DFT results

MgSc2Se in R-3m
functional: r2SCAN meta-GGA
volume per atom: 23 A^3/atom

BaIr$_2$Sn$_2$ in P4/nmm
functional: DFT (PBEsol)
volume per atom: 23 A^3/atom

Y3Pd2Mg in P4/mmm
functional: HSE06 hybrid DFT
volume per atom: 24 A^3/atom

Ca$_2$CdAsBi in Cmc2$_1$
functional: HSE06 hybrid DFT
volume per atom: 29 A^3/atom

CdTe in I4/m
functional: bond-order (force field)
volume per atom: 42 A^3/atom
experiment: CdTe (F-43m): volume 34.01 Å³/atom (diffraction)

Ti2NbSi2 in P4/mbm
functional: r2SCAN meta-GGA
volume per atom: 15 A^3/atom

V$_3$CrMoAl in I4/mmm
functional: HSE06 hybrid DFT
volume per atom: 13 A^3/atom

AuAl in Pnma
functional: r2SCAN meta-GGA
volume per atom: 17 A^3/atom